DFT results

DD-r2SCANH with spin-orbit coupling predicts that BaPb2S3 (space group P-3m1) has a calculated band gap of 1.6 eV.
evGW0 predicts that orthorhombic lithium metagermanate (Li$_{2}$GeO$_{3}$) (space group Cmc2$_{1}$) has a calculated band gap of 7.5 eV. Experiment gives it an optical gap of 6.0 eV.
HSE06 hybrid DFT gives orthorhombic ThZnTeO$_{6}$ (space group Pna2$_{1}$) a calculated band gap of 4.4 eV.
r2SCAN+rVV10 gives monoclinic RePbO$_{4}$Cl (space group Cm) a calculated band gap of 3.0 eV.
DD-r2SCANH with spin-orbit coupling predicts that sulvanite Cu3NbTe4 (space group P-43m) has a calculated band gap of 1.5 eV.
G0W0 with spin-orbit coupling predicts that N-phase sodium niobate has a calculated band gap of 4.6 eV. In the lab, NaNbO3 (Pbcm) shows an optical gap of 3.5 eV (at an unstated temperature, by electron energy-loss spectroscopy, on a polycrystal).
HSE06 hybrid DFT predicts that monoclinic SnCaP$_{2}$Se$_{6}$ (space group Pc) has a calculated band gap of 2.3 eV.
r2SCAN meta-GGA gives orthorhombic In$_{4}$SrP (space group Cmcm) a calculated band gap of 0.0 eV.
r2SCAN meta-GGA predicts that rhombohedral PbGa$_{6}$Si$_{4}$ (space group R$\bar{3}$c) has a calculated band gap of 0.0 eV.
HSE06 hybrid DFT predicts that Rb2SnBr4 (space group P4/mmm) has a calculated band gap of 0.4 eV.
DD-r2SCANH with spin-orbit coupling predicts that trigonal Nb$_{2}$CaSr$_{3}$O$_{9}$ (space group P$\bar{3}$c1) has a calculated band gap of 5.6 eV.
HSE06 hybrid DFT gives orthorhombic AuCs$_{2}$P (space group Cmcm) a calculated band gap of 1.3 eV.